GeSi2N4 (space group P21/m), under biaxial strain of -1.6% in the (001) plane; PBE+D3; hole mass (harmonic mean over directions) 1.229 m_e
SnGeO4 (space group I-4); DFT (PBE); lowest optical phonon at the zone centre (negative if imaginary) 120.2 cm⁻¹; mean electronic relative permittivity 2.922; long-wavelength refractive index (mean over directions) 1.710; birefringence (extraordinary less ordinary index) 0.015
WNbS2Se2, freestanding sheet; DFT (PBE); density of states within about 0.2 eV of the Fermi level 0.589 states/eV per atom
SrBaTi2O6 (space group P4/mmm); MACE-MPA-0 (machine-learned potential); volume 13 Å³/atom
Li2BiNbO6 (space group Amm2), uniaxial [010] strain of +3%; revPBE (remark: doubtful); electron effective mass 0.68 m_e
W3Ge2Si4 (space group Fmm2), -0.8% biaxial strain in the (010) plane; PET-MAD-S 1.6 (machine-learned potential); volume 14 Å³/atom
layered LiCoO2 (space group R-3m); DFT (PBE) (remark: without LO-TO splitting); highest zone-center phonon 569 cm-1 [measured: highest zone-centre phonon 595 cm⁻¹ (rhombohedral layered, Raman spectroscopy)]
GaAl2N3 (space group C222); DFT-LDA; calculated smallest direct gap 3.367 eV [measured: GaAl2N3 (alloy, P63mc): band gap 4.87 eV (film, optical transmittance and reflectance)]
SnPbSi6 (space group R3m), same cell size and shape as SnGeSi6; MACE-MPA-0 (machine-learned potential); bulk modulus 61 GPa
GeSi3O8 (space group C2/m); DFT-LDA; volume 8 Å³/atom
V6AlSb (space group Pm-3), +1.5% biaxial strain in the (111) plane; DFT (PBE); volume 15 Å³/atom
Hf3GeO8 (space group P-43m), -1% biaxial strain in the (111) plane; HSE06@PBE; calculated band gap 6.2 eV
GaAlNSb (space group P3m1); r2SCAN+rVV10 (remark: doubtful: differences from other cells or methods may come from unequal k-meshes, smearings or other settings); lowest optical phonon at the zone centre (negative if imaginary) 64.56 cm⁻¹
TiW2TaSi4 (space group Pmm2); SevenNet-l3i5 (machine-learned potential); shear modulus (Hill average) 53.13 GPa; Young's modulus (Hill average) 143.5 GPa; Poisson's ratio (Hill average) 0.350; longitudinal speed of sound in a polycrystal 4.853 km/s; transverse speed of sound in a polycrystal 2.329 km/s; elastic Debye temperature 316.0 K
MgZnTe2 (space group P3m1); DFT (PBEsol); lattice constant a 4.400 Å; lattice constant c 7.302 Å; density 4.677 g/cm³; mean distance to the nearest neighbour 2.672 Å; shortest distance from Te to its first shell of neighbours 2.635 Å; longest distance from Te to its first shell of neighbours 2.798 Å
CdSeMoO6, freestanding sheet, ε_biax = +3% in plane; DFT-LDA; electron affinity 5.6 eV